Calculated properties

AgAu2Bi2In (P-4m2), on the lattice of AgAu2InSb2
functional: r²SCAN
density of states N(E) averaged over approximately E_F ± 0.2 eV: 0.336 states/eV per atom

CoPdSi (P4/nmm)
functional: MS-PBEl
V/N: 12.4 Å^3/atom

BiIn (P4/nmm)
functional: MS0
V/N: 29.9 Å^3/atom
experiment: volume = 29.88 Å³/atom (diffraction)

CoNi4 (I4/mmm), on the lattice of RhNi4
functional: LDA
density of states N(E) averaged over approximately E_F ± 0.2 eV: 1.469 states/eV per atom
spin polarization around the Fermi energy: -77.23 %
largest atomic spin magnetic moment: 1.696 Bohr magnetons
orbital moment of the most magnetic element: 0.088 Bohr magnetons

C28H24N2O4S4 (P-1), at 1 GPa
functional: HSEsol
calculated lowest direct band-gap energy E_dir: 1.813 eV

GeSiO4 (P-421m), +1.6% biaxial strain in the (001) plane, other dimensions held
functional: rigid-ion Morse (force field)
ΔE vs. the undeformed cell: 7.963 meV/atom
⟨σ_∥⟩ (tension positive): 8.501 GPa

Co16FeRu (C2/m)
functional: HSE06
magnetic moment per atom: 1.91 μB/atom

hexagonal OZr
functional: r²SCAN
heat of formation: -2.96 eV atom⁻¹